DFT results

| Crystal | Space group | System | Functional | Bulk modulus [GPa] | measured |
|---|---|---|---|---|---|
| CoTaSe$_{5}$ | Cmcm, no. 63 | - | rVV10 | 45 | - |
| NiCoPdV | Pmmm, no. 47 | - | MACE-MPA-0 (machine-learned potential) | 205 | - |
| Ta$_{2}$Nb$_{2}$S$_{7}$Te | Pm, no. 6 | cell parameters taken from Nb$_{2}$Re$_{2}$S$_{7}$Te | rVV10 | 62 | - |
| GeBiTe3 | P-31m | - | MACE-MPA-0+D3(BJ) (machine-learned potential) | 33 | - |
| NiPt$_{2}$Fe$_{3}$ | C2/m, no. 12 | - | MACE-MPA-0 (machine-learned potential) | 200 | - |
| CdZnSr$_{4}$Ge$_{4}$O$_{2}$S$_{12}$ | P-4, no. 81 | - | DFT-PBEsol | 47 | - |
| C6H18B3Cl6N3Pb3 | R3c | - | rVV10 | 15 | - |
| Ga$_{2}$CuPS$_{2}$ | I-4m2, no. 119 | - | MACE-MPA-0 (machine-learned potential) | 72 | - |
| AlZn$_{2}$Ni | P6$_{3}$/mmc, no. 194 | - | PET-OMat-S (machine-learned potential) | 107 | - |
| Ag9Au | P4/m | - | SevenNet-0 (machine-learned potential) | 95 | - |
| SnZnLi$_{2}$ | F-43m, no. 216 | - | DFT-PBEsol | 48 | - |
| MgSr$_{2}$Se$_{3}$ | P-3m1, no. 164 | cell parameters taken from Sr$_{2}$MgS$_{3}$ | DFT-PBEsol | 83 | - |
| CsCl-type plutonium monotelluride | - | - | DFT-PBEsol | 67 | PuTe (Fm-3m): bulk modulus 34 GPa (high-pressure X-ray diffraction) |
| Bi$_{2}$AuPt | P-3m1, no. 164 | - | DFT (LDA) | 106 | - |
| SnZnCu$_{2}$S$_{2}$Se$_{2}$ | P1, no. 1 | P1-ordered, unlike-pair fraction 50% | PET-OMat-S (machine-learned potential) | 60 | - |
| Pd$_{4}$AuLu | F-43m, no. 216 | - | DFT-PBEsol | 165 | - |